ScMg7 in No. 225, neutral Mg self-interstitial (Mg_i), simulation box of 64 atoms; PBEsol; average DOS within approximately ±0.4 eV of the Fermi level: 0.706 states/eV per atom
In4N2AsSb in No. 25; PBEsol+D3; average DOS within approximately ±0.4 eV of the Fermi level: 0.247 states/eV per atom
Pb2La5O12 in No. 12; PBEsol; enthalpy of formation: -2.56 eV atom⁻¹
CuCoRhIr in No. 156, Mn dopant on a Co site (Mn_Co), 1 of 9 replaced; r²SCAN (remark: doubtful: it includes the strain energy of another functional's geometry); energy of substitution: -0.17 eV
MoCu7Au8 in No. 65, well-separated dopants; EAM (force field); E(pair) − E(isolated defects): 0.175 eV
Sc2PbHfO6 in R3; HSE06; unit-cell parameter a: 5.546 Å; cell parameter along the c axis: 14.66 Å
PdRa2O3 in No. 71; LDA; average DOS within approximately ±0.2 eV of the Fermi level: 0.215 states/eV per atom
HfO2 in C2/m, (100) surface, 5.2 Å film; r²SCAN; mean distance to the closest neighbouring atom: 1.970 Å; slab thickness between the outermost nuclei: 4.358 Å; shortest nearest-neighbor distance: 1.931 Å
2H-TaSe2, Sc dopant on a Ta site (Sc_Ta), 1 of 8 replaced; r²SCAN (remark: doubtful: the cells may differ in a second way, such as a distortion that only some of them made, so their differences needn't come from the stated change); average DOS within approximately ±0.4 eV of the Fermi level: 0.438 states/eV per atom
beta-ZnP2, Ni dopant on a P site (Ni_P) (site 3 of 4), 1 of 16 replaced; HSE06; computed widest band gap in the vicinity of the Fermi level: 0.562 eV; computed electronic gap between occupied and empty levels: 0.000 eV; vs experiment: undoped ZnP2 (P21/c): band gap 1.6 eV (a direct gap, at an unstated temperature, from exciton absorption spectra)
Ga3NiRh2Zr3 in No. 189; BEEF-vdW; average DOS within approximately ±0.2 eV of the Fermi level: 0.565 states/eV per atom
MoHf2SnS8 in No. 12, neutral Hf monovacancy (V_Hf), simulation box of 24 atoms; PBEsol; average DOS within approximately ±0.4 eV of the Fermi level: 0.398 states/eV per atom
Al2Ga3ScN6 in No. 146, C dopant on a N site (C_N) (site 2 of 4), 1 of 24 replaced; r²SCAN+rVV10; computed widest band gap in the vicinity of the Fermi level: 2.520 eV; computed electronic gap between occupied and empty levels: 0.449 eV
SnSi4C in No. 8; PBEsol; average DOS within approximately ±0.4 eV of the Fermi level: 0.148 states/eV per atom
ZrPd6Ga in P4/mmm, Cu substituting for Pd (next to 2 Ga, 8 Pd and 2 Zr), 1 in 24; r²SCAN; unit-cell parameter a: 3.953 Å; cell parameter along the c axis: 7.809 Å; doped-site bond distance d_avg, averaged over the 12 nearest neighbours: 2.752 Å; volumetric strain based on volume per atom: -0.584 %
Ru3HfC in No. 221, P dopant on a C site (P_C), 1 of 8 replaced; r²SCAN+SOC; average DOS within approximately ±0.4 eV of the Fermi level: 0.322 states/eV per atom
Ag3Br2Cl2 in No. 2, (110)-oriented surface, 9.2 Å slab; mBEEF; average DOS within approximately ±0.2 eV of the Fermi level: 0.367 states/eV per atom
Tl2ReCl6 in Fm-3m, Cd substituting for Tl, 1 in 8; SCAN+rVV10 (remark: not the ground state; doubtful: the cell's symmetry or starting geometry may have kept it from a lower structure); computed widest band gap in the vicinity of the Fermi level: 1.162 eV; computed electronic gap between occupied and empty levels: 1.162 eV
Hf3S3Se2Te, two-dimensional crystal; LDA; electron affinity χ: 5.14 eV
MoTi3N2 in No. 12; HISS; average DOS within approximately ±0.4 eV of the Fermi level: 0.320 states/eV per atom
Co5Pd3 in P3m1, (11-20) surface, 6.5 Å film; LDA; average DOS within approximately ±0.2 eV of the Fermi level: 1.208 states/eV per atom; spin polarisation of the electronic states near the Fermi level: -69.10 %; maximum spin magnetic moment on a single atom: 1.923 μ_B
Sn2MgO3 in No. 59, two-dimensional crystal, 1 monolayer; rVV10; conduction-band effective mass: 0.76 m_0
Nb5SiAs2 in No. 140, (101)-oriented surface, 11.4 Å slab; TM (remark: doubtful: it includes the strain energy of another functional's geometry); γ_surf: 2.21 J m-2
ullmannite-type IrSbS; r²SCAN+rVV10; volume per atom: 18.5 A^3/atom; vs experiment: IrSbS (Pca21): volume 18.23 Å³/atom (diffraction)